Calculated properties

Compound	Space group	Case	experiment	Method	Remark	Result
K3LiSi4	P21/c	-	-	DFT (r2SCAN)	-	net spin moment 0.00 μ_B/atom
Ge9Si	I-4	temperature: 300, mass of: Si, mass: 72.6	-	Boltzmann equation in r²SCAN, with Si's mass set to 72.6	-	off-diagonal share of the phonon thermal conductivity at room temperature from r2SCAN Boltzmann transport with one atomic species assigned a different mass 0.65 %; four-phonon contribution to the total scattering rate of heat-carrying phonons at room temperature with one element's mass modified (BTE, r2SCAN) 7.0 %; mean free path Λ_50 at which the normalized cumulative κ_lat reaches 0.5 (r²SCAN BTE, one element's mass modified, T = 300 K) 311.0 nm; a-axis lattice thermal conductivity κ_lat at room temperature with mass substitution on one element (r2SCAN, phonon BTE) 53.54 W m⁻¹ K⁻¹; b-axis lattice thermal conductivity at room temperature (BTE, r2SCAN) with the atomic mass of one element changed 53.54 W m⁻¹ K⁻¹; κ_ph ∥ c (300 K, phonon BTE, DFT-r2SCAN, modified mass for one element) 51.30 W m⁻¹ K⁻¹
orthorhombic Rb2Li2Mg3H3F7	Immm	-	-	hybrid DFT (HSE06)	-	theoretical minimum direct band gap 7.33 eV; theoretical band gap including spin-orbit coupling 7.33 eV
herzenbergite (tin monosulfide)	-	temperature: 600, bands: hse06, carriers: holes, doping: 19	-	AMSET without the carriers' screening of phonons (r²SCAN's bands fitted to HSE06's, with spin-orbit coupling)	-	relative contribution of polar optical phonons to hole scattering in the pure crystal at 600 K 87 %; polar optical phonon scattering rate of holes in the pure crystal at 600 K 130.4 per ps; Seebeck coefficient calculated with AMSET at 600 K and a hole concentration of 10¹⁹ cm⁻³ 392 μV K⁻¹
trigonal CdGeSb2Te4I2	P-3m1	-	-	DFT (r2SCAN)	-	rigidity modulus 11 GPa; elastic modulus (E) 26 GPa
tetragonal Sr8Be2GeSi5B4O28	P-4	-	-	DFT (r2SCAN)	-	net spin moment 0.00 μ_B/atom
trigonal GaGe2SbTe6	P-31c	-	-	phonons at Γ and the response to a field (r²SCAN+rVV10)	-	ε_static as supplied to AMSET 33.1; effective PO phonon energy ħω_PO 16 meV
orthorhombic ThVO3	Pnma	-	-	r²SCAN+U	without LO-TO splitting	highest phonon wavenumber at q = 0 (without LO–TO splitting) 568 cm^-1
monoclinic Cs2TiSnW2O8(AsO4)2(11-2)	Pm	-	-	DFT (r2SCAN)	-	specific surface energy 0.44 J m⁻²
orthorhombic calcium manganite	Pnma	-	bulk modulus 154.4 GPa (orthorhombic perovskite, powder, energy-dispersive XRD under pressure)	PBEsol, Reuss's bound at 300 K	-	B_R (300 K, PBEsol) 186.7 GPa
tetragonal Li2CuSi2	I41/amd	-	-	DFT-PBEsol	-	density 3.28 g/cc; formation energy ΔE_cp relative to the most competing phases -4 meV/atom; DOS at E_F 0.22 per eV per atom
monoclinic Cs2ZnGeTe4	C2/c	-	-	hybrid DFT (HSE06)	-	theoretical minimum direct band gap 1.20 eV; theoretical band gap including spin-orbit coupling 1.06 eV
cubic LiNbIrGa	F-43m	-	-	r²SCAN+rVV10	-	net spin moment 0.00 μ_B/atom
VO2	Pbcn	-	VO2 (P21/c): volume 9.79 Å³/atom (diffraction)	DFT (r2SCAN)	-	volume 9.7 Å^3/atom
orthorhombic Ba2AuP	Cmcm	-	-	r²SCAN+rVV10	-	net spin moment 0.00 μ_B/atom
monoclinic K2Hf3O6(O2)	P21/m	(100) slab	-	DFT (r2SCAN)	-	specific surface energy 0.20 J m⁻²
trigonal LiScSeS	P3m1	temperature: 300, grain: 20	-	Boltzmann equation in PET-MAD, on a structure that the potential relaxed and DFT didn't	-	MLIP-BTE ⟨κ_lat⟩ at room temperature 9.99 W m⁻¹ K⁻¹; largest principal value of the lattice thermal conductivity tensor at room temperature (machine learning interatomic potential, phonon BTE) 11.83 W m⁻¹ K⁻¹; smallest principal value of the MLIP-based BTE lattice thermal conductivity tensor at room temperature 6.29 W m⁻¹ K⁻¹; lattice thermal conductivity anisotropy ratio κ_max/κ_min at room temperature (BTE, machine-learned potential) 1.88; mean lattice contribution to the thermal conductivity at room temperature with all elements monoisotopic (Boltzmann equation, machine-learnt potential) 10.25 W m⁻¹ K⁻¹; average phonon linewidth as a percentage of frequency at room temperature from a BTE calculation with a machine learning potential (MLP) 1.41 %
3R-copper aluminum oxide	-	-	density 5.06 g/cm³ (delafossite)	r²SCAN+U	-	density 5.12 g/cc
tetragonal ZrNbN	P4/nmm	-	-	linear response in PBEsol	-	electron-phonon interaction constant λ 0.72
ScZr3N4	Pm-3m	(100) surface	-	DFT (r2SCAN)	-	specific surface energy 1.54 J m⁻²
CuHgZnAlS4	I-4	-	-	r²SCAN+rVV10	-	volume 20.1 Å^3/atom
triclinic Bi8Fe5Cr3O24	P1	-	-	r²SCAN+U	-	volume 12.3 Å^3/atom
rhombohedral ScZr4Os5(10-10)	R-3m	-	-	DFT (r2SCAN)	-	work function φ 3.53 eV
Ag9Si2O8(NO3)	P1	-	-	r²SCAN+rVV10	-	rigidity modulus 14 GPa; elastic modulus (E) 41 GPa
monoclinic Ge5As4P25	C2	-	-	r²SCAN+rVV10 with independent particles and HSE06's gap, at long wavelengths	-	static birefringence Δn (IPA) 0.460; long-wavelength refractive index (IPA) 3.33
Ba(IO3)2	P21	-	-	r²SCAN+rVV10	-	net spin moment 0.00 μ_B/atom
tetragonal ZnSi3P2	I-4m2	-	-	HSE06 with spin-orbit coupling where it matters, over all directions	-	electron effective mass 0.30 m₀
trigonal CaBi2O6	P-31m	-	-	DFT (r2SCAN)	-	net spin moment 0.00 μ_B/atom
SrAlO3	Pm-3m	-	-	DFT (r2SCAN)	-	√⟨v_F²⟩ 2.75 10⁵ m/s; intraband plasma frequency for a-axis polarisation 3.02 eV; plasma frequency for light polarized along b 3.02 eV; c-axis plasma energy ħω_p 3.02 eV
tetragonal Mg2AlAsN4	I-4	-	-	r²SCAN+rVV10	-	volume 11.5 Å^3/atom
rhombohedral ScNiH6	R-3m	-	-	DFT (r2SCAN)	-	net spin moment 0.00 μ_B/atom
tetragonal Zn10Si9As12P4Te4	I-4	gap: HSE06, wavelength: 800, thickness: 500	-	r²SCAN with spin-orbit coupling, by independent particles and with the shift to HSE06's gap, at long wavelengths	-	n(0) (IPA, with SOC) 3.18; long-wavelength birefringence in the independent-particle approximation with spin-orbit coupling 0.013